compound  symmetry  system  functional  computed smallest valence-to-conduction band gap at the same k-point [eV]  lab value
alpha-MgCl$_2$  -  ultrathin sheet, 2 ML  LDA (VWN)  5.638  bulk MgCl2 (R-3m): band gap 9.2 eV
Al$_2$CTe  R3m  -  HSE06 hybrid DFT  1.057  -
PbSn$_2$O$_3$  Pmmn  ultrathin sheet, 1-layer slab  HSE06@PBE  3.475  -
LiAlO$_2$ (001) surface  P4$_1$2$_1$2  film 6.3 angstroms in thickness  revPBE+D3(BJ)  3.988  -
tetragonal HfO$_2$ (100) surface  -  film 7.1 angstroms in thickness  HSE06@PBE  5.592  bulk HfO2 (monoclinic, P21/c): smallest direct gap 5.61 eV (powder, 300 K, diffuse reflectance)
MgSnO$_2$ (010) surface  P2$_1$/m  film 3.5 angstroms in thickness  DFT-LDA  1.698  -
TaVO5  P21/m  (010) surface, 3.7 Å film  r2SCAN meta-GGA  2.181  -
diamond cubic Si  Fd-3m  (111) surface, 12.5 Å film, hydrogen-capped  rSCAN  2.045  bulk Si (diamond, Fd-3m): smallest direct gap 3.4 eV (approximate)
LiAgF$_2$ (10$\bar{1}$0) surface  R$\bar{3}$m  film 5.1 angstroms in thickness  revPBE+D3(BJ)  2.280  -
zinc-blende CdS (110) surface  F$\bar{4}$3m  film 6.2 angstroms in thickness  HSE06 hybrid DFT  2.807  bulk CdS (sphalerite, F-43m): band gap 2.42 eV (298 K)
rock-salt CaTe  Fm-3m  (110) surface, 4.5 Å film  PBE+D3(BJ)  2.349  -
AlN (10$\bar{1}$0) surface  -  film 16.2 angstroms in thickness  HSE06+D3(BJ)-ATM  4.093  bulk AlN (hexagonal, P63mc): band gap 6.28 eV (0 K)
zinc-blende HgTe (110) surface  -  film 4.7 angstroms in thickness  HSEsol  1.903  bulk HgTe (F-43m): band gap 0 eV (a semimetal, at an unstated temperature)
GeSb2SeTe3  R3m  sheet, 1 layer  HSEsol  0.692  -
Al2NP  P3m1  (11-20) surface, 8.6 Å film  HSE06 hybrid DFT  1.954  -
SrCdZnAs$_2$ (11$\bar{2}$0) surface  P3m1  film 4.3 angstroms in thickness  DFT (PBE)  1.122  -
chalcostibite-type CuSbSe$_2$ (010) surface  -  film 10.1 angstroms in thickness  r2SCAN meta-GGA  0.988  -
InGaS$_2$Te (010) surface  Imm2  film 15.0 angstroms in thickness  HSE06 hybrid DFT  2.763  -
α-PbF$_2$ (010) surface  Pnma  film 7.7 angstroms in thickness  LAK  4.934  bulk PbF2 (cubic, Fm-3m): band gap 5.0 eV
phenacite-type Ge$_3$N$_4$ (0001) surface  -  film 4.6 angstroms in thickness  PBE+D3(BJ)  0.509  -
antifluorite PtK2Cl6(111) slab  -  film thickness 17.3 Å  HSE06@PBE  3.281  -
Sb$_2$S$_3$  Pnma  -  DFT-LDA  1.115  smallest direct gap 1.72 eV (single crystal, direct, optical absorption)
Cd$_2$P$_3$I  C2/c  -  HSE06@PBE  2.243  Cd2P3I (Cc): band gap 1.83 eV
wurtzite SnC (10$\bar{1}$0) surface  P6$_3$mc  6.1 Å thick hydrogen-passivated film  PW91  2.530  -